{"compound": "Pt4Ag", "space_group": "I4/m", "system": "(110) surface, 13.3 Å film", "method": "r2SCAN+rVV10", "workfunction [eV]": 5.4}
{"compound": "tetragonal Hf2Ir2La", "space_group": "I4/mmm, tetragonal", "method": "PET-OMAD-S (machine-learned potential)", "min. optical phonon freq. at Γ (imag. as negative) [cm⁻¹]": 49.03}
{"compound": "foordite Nb2O6Sn", "system": "vanadium on the Nb site, 1 in every 8 substituted", "measured": "undoped Nb2O6Sn (C2/c): optical gap 2.33 eV (roughly, with about 2.45 eV in most powders from a flux, at an unstated temperature, by diffuse reflectance)", "method": "OFR2", "calculated largest gap near EF [eV]": 1.479, "calculated E_gap (HOMO-LUMO) [eV]": 1.479}
{"compound": "orthorhombic ordered Ta0.0625Nb0.9375", "space_group": "Cmmm, orthorhombic", "system": "neutral Nb monovacancy (site 5 of 7), periodic cell with 32 atoms", "method": "vdW-DF3-opt2", "density of states within about 0.4 eV of the Fermi energy [states/eV per atom]": 1.403}
{"compound": "trigonal Sn3Sr2Zn6", "space_group": "P31m, trigonal", "system": "neutral Sr-on-Sn antisite, 33-atom cell, chemical potentials of the pure elements", "method": "PBEsol", "E_f [eV]": 1.1}
{"compound": "Th3P4-type Hf3N4", "system": "Ir on the Hf site, 1 in every 12 substituted", "method": "mBEEF", "net magnetic moment of the simulation cell (spin only) [μB]": 1, "maximum spin magnetic moment on a single atom [μB]": 0.467}
{"compound": "orthorhombic Cu3NbNiTi3", "space_group": "Pmm2, orthorhombic", "method": "SevenNet-0 (machine-learned potential)", "VRH shear modulus G [GPa]": 33.50, "E_VRH [GPa]": 94.13, "max. Γ phonon freq. (computed cell) [cm⁻¹]": 254.4, "ν_VRH": 0.405, "polycrystalline longitudinal sound velocity [km/s]": 5.466, "shear sound speed (polycrystalline) [km/s]": 2.186}
{"compound": "orthorhombic AuKRbSb", "space_group": "Amm2, orthorhombic", "system": "Pb on the Au site, 1 in every 8 substituted", "method": "r²SCAN", "net magnetic moment of the simulation cell (spin only) [μB]": 1, "maximum spin magnetic moment on a single atom [μB]": 0.252}
{"compound": "Mg5AgIn4", "space_group": "P4/mmm", "method": "r²SCAN", "length of lattice vector a [Å]": 3.282, "unit-cell parameter c [Å]": 20.26, "ρ [g/cm3]": 5.239, "⟨dNN⟩ [Å]": 3.053, "shortest interatomic distance [Å]": 2.851}
{"compound": "orthorhombic Mo3Nb2Ti(010) slab", "space_group": "Cmm2, orthorhombic", "system": "9.0 Å slab", "method": "r2SCAN+D3(BJ)-ATM", "density of states within about 0.2 eV of the Fermi energy [states/eV per atom]": 1.126}
{"compound": "trigonal NiSe2", "space_group": "P-3m1, trigonal", "system": "isolated sheet, thickness 1 layer", "method": "rVV10", "cleaving energy [J/m^2]": 0.7}
{"compound": "anatase O2Ti", "system": "Mg on the Ti site, 1 in every 10 substituted", "measured": "undoped O2Ti (anatase, I41/amd): band gap 3.2 eV", "method": "HSE03", "calculated largest gap near EF [eV]": 2.712, "calculated E_gap (HOMO-LUMO) [eV]": 0.031, "net magnetic moment of the simulation cell (spin only) [μB]": 1.999, "maximum spin magnetic moment on a single atom [μB]": 0.340}
{"compound": "rhombohedral ordered In0.25Al0.75Sb(11-20) slab", "space_group": "R3m, rhombohedral", "system": "4.4 Å slab", "method": "HSE06", "γ_surf [J/m^2]": 0.5}
{"compound": "orthorhombic AgS4ScTi", "space_group": "Imma, orthorhombic", "system": "Sb on the Ti site, 1 in every 4 substituted", "method": "AM05", "energy of substitution [eV]": 3.5}
{"compound": "monoclinic Al3Ga4N8Sc", "space_group": "Cm, monoclinic", "system": "neutral Ga-on-Al antisite (site 2 of 3), 32-atom cell, chemical potentials of the pure elements", "method": "SCAN+rVV10", "remark": "doubtful: it includes the strain energy of another functional's geometry", "E_f [eV]": 2.1}
{"compound": "tetragonal O3W", "space_group": "P-421m, tetragonal", "system": "Ge on the W site, 1 in every 8 substituted", "method": "r²SCAN", "length of lattice vector a [Å]": 7.497, "unit-cell parameter c [Å]": 3.902, "average of the 6 shortest interatomic distances from the doping site [Å]": 1.872, "relative change in mean atomic volume [%]": -1.710}